Computed values

We ran hybrid DFT (HSE06) on alpha-GeS and found that its calculated smallest direct gap is 2.017 eV. Experimentally, GeS (Pnma) has a smallest direct gap of 1.7 eV (single crystal, 20 K, photoreflectance).

We ran HSEsol on a 2D sheet of TiS$_3$ in P2$_1$/m, No. 11 (number of layers: 1) and found that its calculated smallest direct gap is 1.102 eV. In the lab, bulk TiS3 (P21/m) shows a band gap of 0.9 eV (77 K, photocurrent spectroscopy).

We ran HSEsol on the (100) surface of TiO2-II in Pbcn (6.8 Å film) and found that its calculated smallest direct gap is 4.062 eV. Experimentally, bulk TiO2 (anatase, I41/amd) has a smallest direct gap of 3.5 eV.

We ran HSE06@PBE on ordered CdS$_{0.5}$Se$_{0.5}$ in R3m, No. 160 and found that its calculated smallest direct gap is 1.530 eV.

We ran PBE0+D4 on ordered Cd$_{0.5}$Hg$_{0.5}$Se$_{0.5}$Te$_{0.5}$ in P3m1, No. 156 and found that its calculated smallest direct gap is 0.713 eV.

We ran PBE+D3 on Bi$_2$Te$_3$ in R$\bar{3}$m, No. 166 and found that its calculated smallest direct gap is 0.240 eV. Measurements on Bi2Te3 (R-3m) find a smallest direct gap of 0.18 eV.

When the (11$\bar{2}$0) facet of ordered Mg$_{0.25}$Cd$_{0.25}$Zn$_{0.5}$O in P3m1, No. 156 (film 5.0 angstroms in thickness) is calculated with DFT (LDA), the calculated smallest direct gap is 1.460 eV.

We ran HSEsol on the (111) surface of diamond cubic Si in Fd-3m (9.4 Å film, hydrogen-capped) and found that its calculated smallest direct gap is 2.517 eV. Experiment gives bulk Si (Fd-3m) a smallest direct gap of 3.4 eV (298 K, at Γ).

When a sheet of ZnGa2S4 in R-3m (2 layers) is calculated with HSEsol, the calculated smallest direct gap is 2.279 eV.

When the (100) facet of Si$_2$CGe in Pmn2$_1$, No. 31 (film 10.2 angstroms in thickness) is calculated with PW91, the calculated smallest direct gap is 0.726 eV.

We ran PBE+D3(BJ) on WSSe in R3m, No. 160 and found that its calculated smallest direct gap is 1.795 eV. Experiment gives WSSe (alloy, P63/mmc) an optical gap of 1.77 eV (1 layer, micro-photoluminescence peak).

When BiSbS$_2$I$_2$ in Pmn2$_1$, No. 31 is calculated with hybrid DFT (HSE06), the calculated smallest direct gap is 2.370 eV.

When the (100) facet of GeSi$_5$ in Imm2, No. 44 (H-terminated 3.9 Å slab) is calculated with HSE06@PBE, the calculated smallest direct gap is 2.870 eV.

We ran DFT (PBE) on the (010) facet of TiGeO$_4$ in Cmmm, No. 65 (film 12.9 angstroms in thickness) and found that its calculated smallest direct gap is 1.304 eV.

When the (001) facet of pyrite-type MgF$_2$ (film 4.9 angstroms in thickness) is calculated with DFT (PBE), the calculated smallest direct gap is 5.883 eV. As measured, bulk MgF2 (P42/mnm) has an optical gap of 11.8 eV (single crystal, approximate one-photon absorption edge).

We ran r²SCAN+rVV10 on BiSbS$_3$ in C2/m, No. 12 and found that its calculated smallest direct gap is 0.892 eV.

When the (10$\bar{1}$0) facet of 4H-SiC (H-terminated 5.4 Å slab) is calculated with hybrid DFT (HSE06), the calculated smallest direct gap is 4.217 eV. In experiments on bulk SiC (cubic, F-43m), the smallest direct gap is 6.0 eV (300 K).

When β-MoSi2 in P6222 is calculated with hybrid DFT (HSE06), the calculated smallest direct gap is 1.142 eV.

When a sheet of Sn2SSe in Amm2 (1 layer) is calculated with GLLB-SC (remark: doubtful), the calculated smallest direct gap is 2.058 eV.

We ran PBE+D3(BJ) on the (10-10) surface of wurtzite ZnO in P63mc (8.5 Å film) and found that its calculated smallest direct gap is 1.026 eV. In the lab, bulk ZnO (P63mc) shows a band gap of 3.37 eV (powder, 10 K, photoluminescence).

We ran DFT (PBE) on the (010) facet of CuGaSeTe in Cc, No. 9 (film 12.5 angstroms in thickness) and found that its calculated smallest direct gap is 0.785 eV. Measurements on CuGaSeTe (I-42d) find a band gap of 1.4 eV (film, optical transmittance and reflectance).

We ran DFT (LDA) on a 2D sheet of ordered Hf$_{0.5}$Zr$_{0.5}$S$_2$ in P2/m, No. 10 (number of layers: 1) and found that its calculated smallest direct gap is 0.992 eV.

We ran DFT (PBE) on ordered Ge$_{0.5}$Si$_{0.5}$O$_2$ in P2$_1$/c, No. 14 and found that its calculated smallest direct gap is 2.561 eV.

We ran PBE+D3 on a 2D sheet of ordered Sb$_2$S$_{1.5}$Te$_{1.5}$ in Cm, No. 8 (2 monolayers) and found that its calculated smallest direct gap is 0.343 eV.

When the (010) facet of SnGe$_2$Te$_3$ in Cm, No. 8 (film 6.4 angstroms in thickness) is calculated with HSE06@PBE, the calculated smallest direct gap is 0.909 eV.

We ran HSE03 on the (11$\bar{2}$0) facet of CaZnO$_2$ in R$\bar{3}$m, No. 166 (film 8.0 angstroms in thickness) and found that its calculated smallest direct gap is 2.547 eV.

When the (110) facet of SnSSe in Imma, No. 74 (film 8.0 angstroms in thickness) is calculated with HSE06@PBE, the calculated smallest direct gap is 1.504 eV.

We ran HSE06@PBE on Na2PdAs2 in Cmcm (remark: doubtful: the step to a band edge, which was taken from another method's bands, may not hold here) and found that its calculated smallest direct gap is 1.155 eV.

We ran PBE+D3(BJ) on a 2D sheet of ordered In$_{0.5}$Ga$_{0.5}$Se in P6$_3$mc, No. 186 (number of layers: 1) and found that its calculated smallest direct gap is 1.693 eV.

We ran DFT (r2SCAN) on the (100) facet of InBiGaAlSb$_4$ in I$\bar{4}$, No. 82 (film 6.4 angstroms in thickness) and found that its calculated smallest direct gap is 0.844 eV.

We ran PBE0 on a sheet of Ti4N4Cl3Br in Fmm2 (1 layer) and found that its calculated smallest direct gap is 2.335 eV.

We ran rev-vdW-DF2 on ordered WS$_{1.5}$Se$_{0.5}$ in Pmn2$_1$, No. 31 and found that its calculated smallest direct gap is 1.323 eV.